Computed values

- Ba₂AlGeP (P2₁/m): GGA-PBEsol formation energy -0.71 eV per atom
- MgPb₃Sn₂Se₆ (P3m1), -1% uniaxial strain parallel to [112̄0]: r²SCAN mean transverse strain 0.305 %
- ordered NiGe₀.₅Si₀.₅ (P4/nmm): r²SCAN calculated band gap 0.00 eV
- CrPd₃ (I4/mmm), (001) biaxial strain, ε∥ = -2.4%, ε⊥ = 0: rMS-RPBEl density of states within about 0.2 eV of the Fermi level 1.137 states/eV per atom, spin polarisation near the Fermi level 53.16 %, largest spin moment on one atom 3.162 μB
- Ga₄Al₃NSb₆ (R3m): MACE-MPA-0 (machine-learned potential) (remark: without LO-TO splitting) highest zone-center phonon frequency 538 cm⁻¹
- ordered CdSe₀.₅Te₀.₅ (P4/nmm): r2SCAN+rVV10 formation energy -0.49 eV per atom
- Sr₆SbP₅ (P31m), in the unit cell of Ca₆SbP₅: r²SCAN hole mass (harmonic mean over directions) 0.512 m_e
- Ag₂FeSe₂O₆ (R3̄m): HSE06 (remark: not the ground state) largest spin moment on one atom 3.672 μB
- MgGeO₃ (P2₁/m), +3% uniaxial strain parallel to [010]: r2SCAN+D3(BJ) mean electron effective mass 0.38 electron masses
- body-centered cubic Ag: SCAN+rVV10 volume 17.0 Å³ per atom [measured: Ag (Fm-3m): volume = 17.06 Å³/atom (diffraction)]
- Pt₃NiS₈ (R3̄m), +1.6% (101̄0) biaxial strain: r2SCAN+D3(BJ) volume 19.6 Å³ per atom
- ordered Al₀.₅In₀.₅P₀.₂₅As₀.₂₅Sb₀.₅ (Amm2): HSE06 calculated band gap 0.80 eV
- Ta₃GaC₂ (P6₃/mmc): revTPSS density of states within about 0.4 eV of the Fermi level 0.217 states/eV per atom
- Hf4Cu3 (I4/mmm): PET-OMAD-S (machine-learned potential) formation energy -0.16 eV per atom
- ZrRuCo4 (F-43m), -1% biaxial strain in the (001) plane: SevenNet-0 (machine-learned potential) volume 12.7 Å³ per atom
- KLuTe₂ (R3̄m), in the unit cell of KGdTe₂: GGA-PBEsol elastic constant C33 41.31 GPa, elastic constant C44 17.01 GPa, Poisson's ratio (Hill average) 0.218, longitudinal speed of sound in a polycrystal 2.927 km/s, transverse speed of sound in a polycrystal 1.758 km/s, elastic Debye temperature 177.2 K
- Y₂O₂Te (I4/mmm), +2% (110) biaxial strain: HSE06 (remark: doubtful) mean electron effective mass 1.30 electron masses
- Y₃C₂ (R3̄m), -1.6% (112̄0) biaxial strain: r²SCAN lattice constant a 3.594 Å, lattice constant c 27.75 Å, density 4.616 g/cm³, mean distance to the nearest neighbour 2.411 Å, shortest distance from C to its first shell of neighbours 2.365 Å, longest distance from C to its first shell of neighbours 2.636 Å
- Hf₂AuNiCu₂In₂ (P4̄m2): r²SCAN volume 16.6 Å³ per atom
- CeIrAl₄Ga₂ (P4/mmm): PET-OMat-S (machine-learned potential) (remark: without LO-TO splitting) highest zone-center phonon frequency 338 cm⁻¹
- NbSn2PtTe7Se (Pm), -2.25% uniaxial strain along [001]: MS1 density of states within about 0.4 eV of the Fermi level 0.512 states/eV per atom
- TaCrPt₆ (P6̄m2): MACE-MPA-0 (machine-learned potential) bulk modulus 245 GPa
- PbBiAsO₅ (P1̄): HISS mean electron effective mass 0.70 electron masses
- ordered Ba₀.₅Sr₀.₅Nb₂O₆ (P2/m), -1.2% (100) biaxial strain: HSE06 calculated band gap 4.24 eV [measured: unstrained Ba0.5Sr0.5Nb2O6 (tetragonal tungsten bronze, P4bm): band gap = 3.26 eV (ceramic, spectroscopic ellipsometry)]
- CdCo₂AsP (I4mm): HSE06 net magnetic moment 0.32 μB per atom
- Hf₅Ir (C2/m): GGA-PBEsol formation energy -0.29 eV per atom
- LiMg2AlSe4 (I-4): HSE12+SOC elastic Debye temperature 273.8 K
- tetragonal LaVO4 (I41/amd), -1% uniaxial strain along [100]: r²SCAN (remark: doubtful) hole mass (harmonic mean over directions) 1.521 m_e
- Pt₇Al (Fm3̄m): MACE-MPA-0 (machine-learned potential) lowest optical phonon at the zone centre (negative if imaginary) 36.42 cm⁻¹
- BaZnCd₆ (P4/mmm), +1% (110) biaxial strain: MS-B86bl density of states within about 0.2 eV of the Fermi level 0.466 states/eV per atom
- Hf2ZnAl (Pmmm): MACE-MPA-0 (machine-learned potential) (remark: without LO-TO splitting) highest zone-center phonon frequency 271 cm⁻¹
- In4Ga3As6Sb (R3m): r²SCAN formation energy -0.36 eV per atom